First-principles data

Within r²SCAN, CaMgZn4N4 [P-3m1] is found to have a G-modulus of 75 GPa and an elastic modulus (E) of 191 GPa.
Sc6YSe8 [No. 71] was studied in r²SCAN, where its bulk modulus B equals 76 GPa.
Ag3PO4 [No. 218] was studied in r²SCAN, where its ε_∞ (polaron model input) equals 4.11.
Within HSE06, Al2MgSiP4 [No. 82] is found to have a calculated smallest valence-to-conduction band separation at the same k-point of 2.06 eV.
Within r2SCAN+rVV10, Cs2NaSn3Sb3 [P3m1] is found to have a G-modulus of 15 GPa and an elastic modulus (E) of 38 GPa.
MoSn2S2 [No. 38] was studied in vdW-DF-cx, where its density equals 6.17 g cm⁻³, its energy relative to competing phases equals 81 meV atom⁻¹ and its N(E_F) equals 0.36 per eV per atom.
The (111) surface of Ba5In2Se8 [Fmm2] was studied in r²SCAN, where its specific surface energy equals 0.31 J m-2.
V2CH [No. 166] was studied in r²SCAN, where its formation enthalpy equals -0.50 eV per atom.
zinc-blende GaP [No. 216] was studied in G₀W₀@r2SCAN (with r2SCAN's spin-orbit coupling added), where its calculated minimum direct band gap (G0W0+SOC) equals 2.86 eV and its calculated energy of the minimum direct gap above E_g in G₀W₀ with SO coupling equals 0.47 eV.
AgSr3HBrF3 [No. 44] was studied in r²SCAN, where its volume per atom equals 20.8 Å³/atom.
Within HSE06, Be2BPN4 [No. 121] is found to have a formation enthalpy of -1.09 eV per atom.
BiO2 [No. 216] was studied in r²SCAN, where its volume per atom equals 14.4 Å³/atom. When BiO2 (P21/m) is measured, the volume is 23.80 Å³/atom (298 K, diffraction).
Within r²SCAN, WZrLiNaN4 [No. 7] is found to have a formation enthalpy of -1.03 eV per atom.
Within r2SCANh, W3Lu2O12 [No. 32] is found to have a calculated smallest valence-to-conduction band separation at the same k-point of 5.58 eV, a density of 6.62 g cm⁻³ and an energy relative to competing phases of 18 meV atom⁻¹.
Within r²SCAN, Sc4MgB4ON2 [P-3m1] is found to have a density of 3.82 g cm⁻³, an energy relative to competing phases of 88 meV atom⁻¹, a cohesive energy per atom of 6.17 eV per atom and a N(E_F) of 0.19 per eV per atom.
Within PBEsol, HgPt [No. 123] is found to have a volume per atom of 17.2 Å³/atom. Measurements on it find a volume of 16.88 Å³/atom (diffraction).
Within r2SCAN+rVV10, cubic HgTe [No. 216] is found to have a bulk modulus B of 43 GPa. In experiments on it, the bulk modulus is 43 GPa (zincblende).
Within Boltzmann transport with scattering in proportion to the density of states (r2SCAN's bands fitted to HSE06's, with spin-orbit coupling), Cu2HgSiS4 [I-42m] (temperature: 600, bands: hse06, doping: 21) is found to have a Seebeck coefficient at 600 K and a hole concentration of 10²¹ cm⁻³ with a scattering rate proportional to the density of states of 104 μV K⁻¹.
CdGa18P18S [R3] was studied in r2SCANh, where its ε_s equals 11.0.
MgCuO2 [No. 67] was studied in r2SCAN+U, where its bulk modulus B equals 165 GPa.
Within r2SCAN+rVV10, Ca2GeSe3 [No. 164] is found to have a formation enthalpy of -1.56 eV per atom.
Sn2S3 [No. 166] was studied in r2SCAN, for the best-conducting or the mean polarisation, where its lowest plasmon energy for the electric field along the most conductive direction or averaged over directions equals 1.55 eV.
Within HSE06, on the structure from r2SCAN, of the electrons alone, at long wavelengths, SnAlF5 [No. 14] is found to have a HSE06 birefringence of 0.045 and an index of refraction calculated with HSE06 of 1.560.
Within r²SCAN, Al2Ca3Si2Te2 [No. 166] (temperature: 300) is found to have a proportion of heat-carrying phonon scattering due to four-phonon interactions in an r2SCAN BTE calculation at 300 K of 7.7 % and a MFP below which phonons contribute 50% of κ_lat at 300 K (r²SCAN, BTE) of 27.3 nm.
Mo4TcSiB2 [I4/mcm] was studied in r²SCAN, where its G-modulus equals 135 GPa and its elastic modulus (E) equals 351 GPa.
Within r²SCAN, Mo2ScB6 [No. 166] is found to have a G-modulus of 236 GPa and an elastic modulus (E) of 546 GPa.
Within r²SCAN, zircon VLuO4 (temperature: 300) is found to have a c-axis lattice thermal conductivity at 300 K from the Boltzmann transport equation with r2SCAN of 7.48 W/m-K. In the lab, it shows a thermal conductivity of 8 W/(m K) (single crystal, along c, undoped, approximate literature average).
Within r2SCAN+rVV10, Ba6Pt2Si [P-3m1] is found to have a G-modulus of 5 GPa and an elastic modulus (E) of 14 GPa.
Within r²SCAN, the (10-10) surface of MgZn4S5 [P3m1] is found to have a specific surface energy of 0.52 J m-2.
Within r²SCAN, a (0001)-oriented MgLa3Sb5 surface [No. 193] is found to have a specific surface energy of 0.53 J m-2.
Within r²SCAN, the (101) surface of Li3Ni7TiO11 [P1] is found to have a specific surface energy of 1.47 J m-2.
IrRuBiTeSeS [No. 4] was studied in HSE06, where its calculated band gap E_g equals 0.80 eV.